Computed values

Formula & Space group & measured & Functional & Computed band gap [eV] \\
\hline
CdI2-type GeI2 & P-3m1 & band gap = 2.59 eV (optical measurement) & r2SCAN+D4 & 2.23 \\